First-principles data

MS2 predicts that FeB-type manganese monoboride in Pnma has an E_f of -0.44 eV atom⁻¹. Experiment gives MnB (Pnma) a formation enthalpy of -75.3 kJ/mol, or -0.39 eV/atom (orthorhombic, 298.15 K).

HSE06+D3 predicts that scheelite-type NaIO4 in I41/a has an E_f of -0.63 eV atom⁻¹. When it is measured, the formation enthalpy is -429.28 kJ/mol, or -0.74153 eV/atom (298 K).

LAK gives Ti2AlC MAX phase in P63/mmc an E_f of -0.73 eV atom⁻¹.

HSEsol gives PdZr in Cmcm an E_f of -0.77 eV atom⁻¹. When PdZr (Cm) is measured, the formation enthalpy is -122.6 kJ/mol, or -0.6353 eV/atom (high-temperature mixing calorimetry at 1400 K).

rVV10 predicts that AlBr3 in P21/c has an E_f of -1.06 eV atom⁻¹. As measured, it has a formation enthalpy of -125.8 kcal/mol (298 K).

rVV10 gives Heusler AlTaNi₂ an E_f of -0.45 eV atom⁻¹.

vdW-DF2 predicts that cubic perovskite rubidium calcium fluoride has an E_f of -3.79 eV atom⁻¹.

BEEF-vdW gives indium vanadate-III an E_f of -2.07 eV atom⁻¹.

HSEsol gives β-germanium nitride in P6₃/m an E_f of -0.20 eV atom⁻¹. In the lab, Ge3N4 (phase not stated) shows a formation enthalpy of -15.1 kcal/mol (298 K).

revPBE predicts that β-alumina (NaAl₁₁O₁₇) has an E_f of -2.77 eV atom⁻¹.

r²SCAN, corrected for spin-orbit coupling predicts that scheelite-type barium tungstate has an E_f of -2.87 eV atom⁻¹. Experiment gives BaWO4 (I41/a) a formation enthalpy of -1703 kJ/mol, or -2.942 eV/atom (298 K).

optB86b-vdW gives CrB-type NiPr an E_f of -0.31 eV atom⁻¹. In the lab, it shows a formation enthalpy of -56.2 kJ/mol (CrB type).

LAK gives corundum-type rhodium(III) oxide an E_f of -1.09 eV atom⁻¹. When Rh2O3 (phase not stated) is measured, the formation enthalpy is -383 kJ/mol, or -0.7939 eV/atom (298 K).

rev-vdW-DF2 predicts that iridarsenite (iridium diarsenide) has an E_f of -0.45 eV atom⁻¹.

BEEF-vdW predicts that Sn₂RbBr₅ in I4/mcm has an E_f of -1.11 eV atom⁻¹.

r²SCAN+rVV10 predicts that cubic Laves phase Co₂Nb has an E_f of -0.07 eV atom⁻¹. As measured, Co2Nb (Fd-3m) has a formation enthalpy of -13.7 kcal/mol (298 K).